SCAN run on AsBe2Na2Sb in P-6m2, #187 finished: calculated Eg^dir = 1.408 eV
HSE06@PBE run on willemite-II N4Si3 finished: calculated Eg^dir = 5.735 eV [experiment: N4Si3 (c (cubic), Fd-3m): band gap = 4.8 eV]
PBE0 run on O6SnSr2Ti in Fm-3m, #225 finished: calculated Eg^dir = 5.579 eV
GLLB-SC run on LiNaNb2O6 in R3, #146, at 2 GPa finished: calculated Eg^dir = 5.612 eV
HSE06@PBE run on wurtzite GaN in P63mc, +3% biaxial strain in the (0001) plane finished: calculated Eg^dir = 2.765 eV [experiment: unstrained GaN (P63mc): band gap = 3.34 eV]
HSEsol run on BaSe in P63/mmc, #194, P = 0.5 GPa, initial space group P63/mmc finished: calculated Eg^dir = 2.728 eV [experiment: BaSe (NaCl type, Fm-3m) at ambient pressure: smallest direct gap = 3.66 eV (single crystal, 2 K, direct gap at X point)]
HSE06@PBE run on AlF4Tl in I4/mcm, #140, (110)-plane biaxial strain: +0.75% finished: calculated Eg^dir = 5.349 eV
DFT-PBEsol run on As2CaMg2 in P-3m1, #164 finished: calculated Eg^dir = 1.582 eV
WC run on tetragonal HfO2 finished: calculated Eg^dir = 4.640 eV [experiment: HfO2 (phase not stated): smallest direct gap = 5.9 eV]
HSE06@PBE run on monoclinic HNaO, -2% uniaxial strain parallel to [100] finished: calculated Eg^dir = 4.633 eV
TPSS run on CdHgZn6S8 in P3m1 finished: calculated Eg^dir = 1.045 eV
HSE06@PBE run on HfSiC2 in R3m, +2% biaxial strain in the (0001) plane finished: calculated Eg^dir = 2.223 eV